Sb2S6O21 in P-1 | r2SCAN+rVV10 | volume 13.2 Å³/atom [experiment: volume = 13.51 Å³/atom (diffraction)]
SrIn2Ga2 intermetallic in I4/mmm, No. 139 | r2SCAN | states at the Fermi level 0.27 per eV per atom
magnesium scandium vanadium oxide (MgSc2V2O8) in C2, No. 5 | r2SCAN+U | mean Bader charge (Mg) 1.75 e | mean Bader charge (Sc) 2.11 e | mean Bader charge (V) 2.19 e | mean Bader charge (O) -1.29 e
Ca4ZrPd5 intermetallic in P4/mmm, No. 123 | r2SCAN (remark: metallic, and in good metals electrons carry most of the heat) | bulk over shear modulus 2.53 | longitudinal sound speed 4.18 km/s | transverse sound speed 2.12 km/s | mean sound speed 2.38 km/s | Debye temperature 257 K | minimum lattice thermal conductivity 0.61 W/(m K)
CaNi4Ir intermetallic in Cmmm, No. 65 | r2SCAN | colour CIELAB (L*) 85 | colour CIELAB (a*) -2 | colour CIELAB (b*) 3 | colour CIELAB (C*) 3
Fr4Sb2Se5 in Cm | r2SCAN+rVV10 | energy above hull 33 meV/atom | density 5.20 g/cm³ | formation energy with spin-orbit coupling -0.964 eV/atom
Ba2MgAu4Al3 intermetallic in P-4m2, No. 115 | r2SCAN | mean Bader charge (Ba) 1.27 e | mean Bader charge (Mg) 1.48 e | mean Bader charge (Au) -2.01 e | mean Bader charge (Al) 1.34 e
TlTi5Se8 in C2/m | r2SCAN | calculated band gap with spin-orbit coupling 0.00 eV
lithium chromium hafnium sulfide (Li2CrHf2S6) in C2/m, No. 12 | r2SCAN | electrons per atom (filled shells, Cr 3d) 4.7 | band centre from the valence band top (filled shells, Cr 3d) -2.41 eV | electrons per atom (filled shells, Hf 5d) 2.6 | electrons per atom (filled shells, S 3p) 4.8 | band centre from the valence band top (filled shells, S 3p) -4.11 eV
BaPt3In2 intermetallic in P6/mmm, No. 191 | r2SCAN | resistivity times mean free path along worst axis 36.5 ×10⁻¹⁶ Ω m²
C2H6P2S6 in P2_1/c, No. 14 | HSE06 | calculated least direct gap 3.01 eV | calculated band gap with spin-orbit coupling 2.99 eV
calcium silver chloride (Ca2Ag3Cl8) in C2/m, No. 12 | r2SCAN+rVV10 shifted to the HSE06 gap | refractive index at 589 nm (along b) 1.26 | refractive index at 589 nm (at 18° from c) 1.57 | refractive index at 589 nm (at 14° from a) 1.90